Simulation summary

1. LiPrW2O8 in P-1: HSE (remark: 4f levels left out) computed least direct gap 5.14 eV
2. NiAgSn2 in P-3m1, element: Sn: r2SCAN+rVV10 range of the isomer shifts of ¹¹⁹Sn's sites 0.00 mm/s, quadrupole splitting of ¹¹⁹Sn 0.76 mm/s
3. AgAl₅Se₈ in F4̄3m: HSE computed least direct gap 1.40 eV
4. In16ON16 in P1, no spin: r²SCAN energy of formation -0.07 eV/atom
5. κ-Ga₂O₃: the study of doping limits (r2SCAN, against HSE06's band edges) n-type doping limit below the conduction-band bottom -0.49 eV, p-type doping limit above the valence-band top 1.64 eV
6. Fe3Rh4Si in R-3m, (01-15) surface: r²SCAN surface energy 2.13 J/m2
7. B₂CoMn₂ in P4/mbm: r²SCAN largest atomic moment 2.78 μB, magnetisation 1.78 T, size of the spin polarisation at Fermi level 48 %, lead of parallel spins over the best other order 95 meV per magnetic atom
8. β-NNb₂ (101̄1) surface: r²SCAN work function 3.38 eV
9. Sc2Ta2C3 in R-3m: r²SCAN largest atomic moment 0.10 μB, magnetisation 0.00 T, size of the spin polarisation at Fermi level 0.00 %, lead of parallel spins over the best other order -31 meV per magnetic atom
10. Ag₂Cu₃ in P4/m: r²SCAN net moment 0.00 μB/atom
11. Hf₅N₈Sc₃ (011̄2) surface in R3̄m: r²SCAN adsorption energy of whole H2O in r2SCAN -0.72 eV
12. Pt₃Pu₂ in Fdd2: r²SCAN net moment 2.06 μB/atom
13. alpha-BLi₃N₂: r2SCAN+rVV10 electrons' least distance to the next band, among the states near their edge 0.00 eV, electron mass in the lightest direction 0.58 mₑ, electron mass in the heaviest direction 0.87 mₑ, distance from the electrons' edge to the other spin's 0.00 eV, electrons' distance to the next band at their edge 0.34 eV, holes' least distance to the next band, among the states near their edge 0.00 eV
14. B₂Ru₃Tb in P6/mmm: r²SCAN volume 13.1 Å³/atom; vs measured: volume 13.12 Å³/atom (diffraction)
15. cubic NiO (110) surface, on: cation: r2SCAN+U (remark: with the NH3 split) adsorption energy of NH3 on a metal or metalloid ion -2.30 eV
16. Al₂Te₆Zn₃ (101̄0) surface in R3: r²SCAN (remark: may be polar) surface energy 0.41 J/m2
17. La2Zn2O5 in Pnma: HSE net moment 0.00 μB/atom
18. Zn3P2S8 in P-4n2, (111) surface: band alignment in G0W0 (on r2SCAN's bands) ionisation energy by G0W0 7.30 eV, electron affinity by G0W0 at the most stable face 3.26 eV
19. antiperovskite Cr₃GaN in Pm3̄m: GGA-PBEsol volume 10.8 Å³/atom
20. α-Li₂O₅Te₂: HSE computed least direct gap 4.50 eV
21. Bi₅Fe₂O₁₂ in C2/m: r²SCAN largest atomic moment 3.44 μB, magnetisation 0.00 T, lead of parallel spins over the best other order -15 meV per magnetic atom
22. ordered Mg₀.₅Cd₀.₅Se in Pna2₁: r2SCAN+rVV10, without spin-orbit coupling, averaged at 300 K, over all directions mean hole mass 1.57 mₑ
23. AlCa₇Mo₈O₃₂ in P1: r²SCAN density 4.32 g/cm³, energy above competing phases 63 meV/atom, cohesive energy 5.88 eV/atom
24. K₂PbTe₂ in C2/c: r2SCAN+rVV10 energy of formation -0.87 eV/atom